First-principles data

With DFT-HSE06, we obtain for the neutral N vacancy (V_N) (site 3 of 7) in Ga6AlN7 (Cm, no. 8) (28-site supercell) (remark: doubtful) a calculated largest spacing between adjacent energy levels near the Fermi level of 2.481 eV, a M_tot per cell of 0.000 μ_B and a largest atomic spin magnetic moment of 0.000 μ_B.

With DFT-HSE06, we obtain for Ru substituting for Si in β-Y2Si2O7 (C2/m) (1 in 6) a calculated largest spacing between adjacent energy levels near the Fermi level of 3.127 eV and a calculated E_LUMO − E_HOMO of 3.127 eV.

With PBE0, we obtain for Be2SnSiP4 (I-4, no. 82) a calculated largest spacing between adjacent energy levels near the Fermi level of 2.310 eV and a calculated E_LUMO − E_HOMO of 2.310 eV.

With DFT-HSE06, we obtain for substitutional N on the O site (N_O) in Rb2PdO2 (Immm, no. 71) (1 out of 14) a calculated largest spacing between adjacent energy levels near the Fermi level of 2.140 eV, a calculated E_LUMO − E_HOMO of 2.140 eV, a M_tot per cell of 1 μ_B and a largest atomic spin magnetic moment of 0.593 μ_B.

With LDA+U, we obtain for CdIn2O4 (cadmium indium oxide) (I41/amd, no. 141) a calculated largest spacing between adjacent energy levels near the Fermi level of 0.954 eV and a calculated E_LUMO − E_HOMO of 0.954 eV.

With GW (G₀W₀@r²SCAN), we obtain for RbScCr2O8 (C2/m, no. 12) a calculated largest spacing between adjacent energy levels near the Fermi level of 4.966 eV and a calculated E_LUMO − E_HOMO of 4.966 eV.

Calculations on a neutral Pb vacancy (site 1 of 6) in Pb8Se3Te5 (Pmm2) (32-atom cell) with DFT-HSE06 yield a calculated largest spacing between adjacent energy levels near the Fermi level of 1.131 eV and a calculated E_LUMO − E_HOMO of 0.000 eV.

With r²SCAN+D3(BJ)-ATM, we obtain for RbNaMg2P2 (P4mm, no. 99) a calculated largest spacing between adjacent energy levels near the Fermi level of 1.781 eV and a calculated E_LUMO − E_HOMO of 1.781 eV.

Calculations on substitutional Ge on the Te site (Ge_Te) in Sb2Se2Te (R3m, no. 160) (1 out of 7) with HSE12 yield a calculated largest spacing between adjacent energy levels near the Fermi level of 0.291 eV and a calculated E_LUMO − E_HOMO of 0.196 eV.

Calculations on an atomically thin sheet of ZrS3 (zirconium trisulphide) with HSEsol yield a calculated largest spacing between adjacent energy levels near the Fermi level of 1.982 eV and a calculated E_LUMO − E_HOMO of 1.982 eV.

With DFT-PBEsol, we obtain for substitutional I on the Te site (I_Te) (site 2 of 2) in Ge6SSe3Te2 (P3m1, no. 156) (1 out of 6) (remark: doubtful: it relaxed to a cell whose proportions differ from the given one's by over 8%) a calculated largest spacing between adjacent energy levels near the Fermi level of 0.203 eV and a calculated E_LUMO − E_HOMO of 0.000 eV.

Calculations on GeSi5 (P63mc, no. 186) with AM05 yield a calculated largest spacing between adjacent energy levels near the Fermi level of 0.295 eV and a calculated E_LUMO − E_HOMO of 0.295 eV.

Calculations on Bi substituting for S (site 1 of 4) in RbSbS2 (P-1) (1 in 16) with DFT-HSE06 yield a calculated largest spacing between adjacent energy levels near the Fermi level of 0.963 eV, a calculated E_LUMO − E_HOMO of 0.963 eV, a M_tot per cell of 1 μ_B and a largest atomic spin magnetic moment of 0.440 μ_B.

Calculations on GeBi2Te4 (R-3m, no. 166) with vdW-DF-C09 yield a calculated largest spacing between adjacent energy levels near the Fermi level of 0.647 eV and a calculated E_LUMO − E_HOMO of 0.647 eV. Measurements on it find a band gap of 0.2 eV.

Calculations on the neutral F vacancy (V_F) in KCdCO3F (P-6c2, no. 188) (42-site supercell) with HISS yield a calculated largest spacing between adjacent energy levels near the Fermi level of 3.697 eV, a calculated E_LUMO − E_HOMO of 1.252 eV, a M_tot per cell of 1 μ_B and a largest atomic spin magnetic moment of 0.059 μ_B. Experiment gives undoped KCdCO3F (P-6m2) an optical gap of 5.46 eV (powder, UV-vis diffuse reflectance).

With GW (G₀W₀@r²SCAN), we obtain for MgAl2O4 spinel (Fd-3m) a calculated largest spacing between adjacent energy levels near the Fermi level of 8.127 eV and a calculated E_LUMO − E_HOMO of 8.127 eV.

Calculations on substitutional Mo on the Ge site (Mo_Ge) in GeBi4Te7 (P-3m1, no. 164) (1 out of 4) with DFT-HSE06 (remark: doubtful: the moment doesn't fit the electron count, so bands are partly filled on this k-mesh) yield a calculated largest spacing between adjacent energy levels near the Fermi level of 0.932 eV, a calculated E_LUMO − E_HOMO of 0.000 eV, a M_tot per cell of 3 μ_B and a largest atomic spin magnetic moment of 2.580 μ_B. In the lab, undoped GeBi4Te7 (P-3m1) shows a band gap of 0.21 eV (powder, temperature dependence of resistivity in the intrinsic region).

With DFT-PBEsol, we obtain for Se substituting for C in CuCNS (P63mc) (1 in 8) a calculated largest spacing between adjacent energy levels near the Fermi level of 1.182 eV and a calculated E_LUMO − E_HOMO of 0.309 eV. As measured, undoped CuCNS (P63mc) has a band gap of 3.6 eV.

With DFT-r2SCAN, we obtain for Cd3Hg2ZnSe6 (Pm, no. 6) a calculated largest spacing between adjacent energy levels near the Fermi level of 0.435 eV and a calculated E_LUMO − E_HOMO of 0.435 eV.

Calculations on CrSbSe3 (chromium antimony triselenide) (Pnma, no. 62) with HISS yield a calculated largest spacing between adjacent energy levels near the Fermi level of 1.534 eV, a calculated E_LUMO − E_HOMO of 1.534 eV and a largest atomic spin magnetic moment of 3.195 μ_B. Experiment gives CrSbSe3 (Pnma) a band gap of 0.7 eV (polycrystal, resistivity against temperature).

Calculations on SrGa2B2O7 (R32, no. 155) with DD-r²SCANH yield a calculated largest spacing between adjacent energy levels near the Fermi level of 8.088 eV and a calculated E_LUMO − E_HOMO of 8.088 eV.

Calculations on NaLi2AsO4 (Pmn21, no. 31) with HISS yield a calculated largest spacing between adjacent energy levels near the Fermi level of 7.376 eV and a calculated E_LUMO − E_HOMO of 7.376 eV.

Calculations on TlSnGaF6 (P3, no. 143) with r²SCAN+rVV10 yield a calculated largest spacing between adjacent energy levels near the Fermi level of 4.614 eV and a calculated E_LUMO − E_HOMO of 4.614 eV.

With DFT-HSE06, we obtain for the neutral In vacancy (V_In) (site 1 of 3) in a sheet of ordered In0.875Ga0.125Se (32-site supercell) a calculated largest spacing between adjacent energy levels near the Fermi level of 0.635 eV and a calculated E_LUMO − E_HOMO of 0.000 eV.